Calculated properties

Formula  Space group  System  Theory  Remark  Result  lab value
Au2 V1  No. 71  -  PET-OMat-S (machine-learned potential)  not the ground state; doubtful: it relaxed to a cell whose proportions differ from the given one's by over 8%  isotropic shear modulus μ (Hill approximation) 38.50 GPa; VRH Young's modulus 104.9 GPa; isotropic Poisson ratio (VRH) 0.362; speed of sound (longitudinal, polycrystalline) 3.478 km/s; polycrystalline transverse sound velocity 1.619 km/s; Θ_D (elastic) 212.1 K  -
Ag2 Ga2 La1 Sr1  No. 164  ε_[11-20] = +2.4%, uniaxial  LDA  doubtful  strain energy per atom 2.040 meV/atom  -
Be3 Mg1 Se1 Te3  No. 160  -  SevenNet-l3i5 (machine-learned potential)  -  E_form -0.51 eV/atom  -
Mn1 Os5 V4  No. 38  -  PBEsol  -  E_form -0.11 eV/atom  -
Cd1 Pb3 S2 Se2  No. 160  ε_[11-20] = -4.5%, uniaxial  r2SCANh+SOC  -  computed lowest direct band-gap energy E_dir 1.159 eV; strain energy per atom 7.022 meV/atom; uniaxial stress (tension positive) -2.298 GPa  -
Au4 Hf1 Mn1  No. 123  under 4 GPa  LDA  -  D(E) averaged from about 0.2 eV below to about 0.2 eV above E_F 0.432 states/eV per atom; spin polarization around the Fermi energy 18.77 %; maximum local spin moment 3.727 Bohr magnetons  -
Cl2 S1 Zn2  No. 164  -  PBEsol+D3  without LO-TO splitting  highest-frequency Γ mode without LO–TO splitting 296 cm⁻¹  -
defect stannite zinc indium selenide  -  -  r2SCAN+D3(BJ)-ATM  -  relative permittivity ε_r (electronic contribution, averaged over directions) 6.815; direction-averaged n(0) 2.611  ZnIn2Se4 (I-4): electronic permittivity = 6.84 (film, nanostructure, transmittance and reflectance)
ordered Hf0.5Zr0.5Ni2  No. 216  -  WC  -  D(E) averaged from about 0.2 eV below to about 0.2 eV above E_F 0.856 states/eV per atom  -
In2 Mg1 S1 Se1 Te2  No. 1  -  mBJ  -  effective mass of electrons 0.27 m0  -
B3 beryllium monosulfide  -  biaxially strained by +1.5% in the (110) plane  PBEsol on HSE06 bands + spin-orbit coupling  -  directionally averaged electron mobility at room temperature 439.3 cm²/Vs; electron mobility (strain-plane average, 300 K) 459.1 cm²/Vs; electron mobility μ_⊥ (perpendicular to the strained plane, T = 300 K) 399.5 cm²/Vs; Tr(μ_h)/3 at room temperature 191.3 cm²/Vs; 300 K average hole mobility in the plane of the applied strain 104.7 cm²/Vs; hole mobility μ_⊥ at room temperature (perpendicular to the strain plane) 364.6 cm²/Vs  -
P1 S4 Zn2  No. 121  -  PET-OMat-S (machine-learned potential)  -  V/N 21.2 Å³ per atom  -
B1 P1 Si2  No. 122  -  r²SCAN  -  E_form -0.20 eV/atom  -
S1 Se1 Si1  No. 65  under 4 GPa  HSE06+D3(BJ)  -  computed energy gap 2.61 eV  -
CoPt3  Pm-3m  +3.6% shear strain between [110] and [001]  r²SCAN  -  mean distance to the closest neighbouring atom 2.702 Å; minimum first-shell coordination distance d_min of Pt 2.702 Å; longest Pt bond length in the first coordination shell 2.772 Å  -
niobium(II) oxide  No. 221  ε_[111] = +1%, uniaxial  HSE12s  -  V/N 12.3 Å³ per atom  unstrained NbO (Pm-3m): volume = 12.44 Å³/atom (diffraction)
Li2BeS2  Ibam  -  PBEsol  doubtful  effective mass of electrons 0.84 m0  -
ordered Mg0.5Hg0.5S  No. 166  -  PBEsol+D3(BJ)  -  static relative permittivity 8.5  -
Mo1 N2 V1  No. 38  -  PBEsol  -  V/N 9.1 Å³ per atom  -
Cu4 In1 La1  No. 216  biaxially strained by -2% in the (001) plane  r²SCAN  -  calculated density 8.592 g cm⁻³; mean distance to the closest neighbouring atom 2.661 Å; minimum first-shell coordination distance d_min of La 3.021 Å; longest La bond length in the first coordination shell 3.172 Å; strain component in the direction normal to (001) 2.458 %  -
In1 Ti1  No. 123  -  GAM  -  D(E) averaged from about 0.2 eV below to about 0.2 eV above E_F 1.005 states/eV per atom; Fermi velocity averaged over the Fermi surface 3.181 10⁵ m/s  -
MgHgZn2S4  R3m  -  optB88-vdW  doubtful: it includes the strain energy of another functional's geometry  E_form -0.91 eV/atom  -
Ag1 Mg1 O6 S1 Se1  No. 8  -  rMS-RPBEl  -  E_form -1.02 eV/atom  -
Co1 Cs2 H6 K1  No. 225  -  LDA  -  E_form -0.37 eV/atom  -